wurtzite CuH
functional: r2SCAN
volume per atom: 8 Å^3/atom
experiment: volume = 8.36 Å³/atom (diffraction)